Calculated properties

formula, space group, system, theory, remark, computed E_gap [eV], lab value
fergusonite LaNbO4, C2/c, -, r2SCAN0, -, 6.49, "optical gap = 4.35 eV (from a fit that allows for excitons, at an unstated temperature, by diffuse reflectance, on a powder)"
powellite (calcium molybdate), -, r²SCAN-relaxed geometry, an optimally tuned hybrid with spin-orbit coupling, -, 5.61, "band gap = 4.5 eV (tetragonal scheelite, single crystal, optical absorption)"
cubic rubidium hexabromotellurate, -, at the r2SCAN+rVV10 geometry, QSGW, -, 3.79, "optical gap = 2.07 eV (powder, UV-visible absorption edge)"
MnPSe3, R-3, -, r2SCANh, -, 2.53, band gap = 2.5 eV
MgTe2O5, Pbcn, -, LDA, -, 2.29, -
neodymium hexaboride, Pm-3m, -, r²SCAN, 4f levels left out, 0.00, -
SbAs, R3m, -, PBE+D3, -, 0.00, "band gap = 0 eV (metallic, no gap)"
Cs2ZnGe3Se8, P212121, on the r2SCAN+rVV10 structure, "G0W0@r2SCAN, plus r2SCAN's shift by spin-orbit coupling", -, 2.81, band gap = 2.31 eV (orthorhombic)
gadolinium scandate, Pnma, -, HSEsol, -, 6.21, -
chalcopyrite silver aluminum sulfide, I-42d, -, OFR2, -, 2.06, "band gap = 3.13 eV (single crystal, room-temperature gap)"
CuRb2S4V, Fddd, -, r2SCAN+D3, -, 1.46, -
ceria (CeO2), Fm-3m, on the r2SCAN structure, "r2SCAN+U, with Ce⁴⁺ and U = 5 eV", -, 2.68, "band gap = 3.23 eV (fluorite, diffuse reflectance)"
CdFe2O4 spinel ferrite, -, DFT+U geometry obtained with the r2SCAN functional, r2SCAN0, -, 4.82, band gap = 2.3 eV (n-type electrode)
In2Li2S6Si, Cc, -, PBE0, -, 4.00, band gap = 3.61 eV
MgSe4SnSr, Fdd2, at the r2SCAN+rVV10 geometry, G0W0@r2SCAN, -, 3.43, MgSe4SnSr (orthorhombic): band gap = 1.8 eV
LaVO4, P21/c, on the r2SCAN structure, B3LYP, -, 5.43, "band gap = 3.5 eV (monoclinic monazite, powder)"
La2S5Zr, Pnma, r²SCAN-relaxed geometry, an optimally tuned hybrid with spin-orbit coupling, -, 2.02, -
inverse spinel nickel ferrite, Imma, DFT+U geometry obtained with the r2SCAN functional, HISS, -, 3.55, -
Cs2SnP2Se6, P21/c, -, HSEsol, -, 2.75, band gap = 2.06 eV (monoclinic)
cubic copper nitride, -, r²SCAN-relaxed geometry, HSE06, -, 0.87, "optical gap = 1.92 eV (anti-ReO3, UV-vis absorption)"
Ga4Se7Sn, Pc, at the r2SCAN+rVV10 geometry, B3LYP, -, 2.93, band gap = 2.55 eV
molybdenum sesquisulfide, P21/m, -, HSEsol, -, 0.00, -
half-Heusler HfPdSn, F-43m, -, MS2, -, 0.39, -
FeGa3, P42/mnm, on the r2SCAN structure, HLE17, -, 0.52, -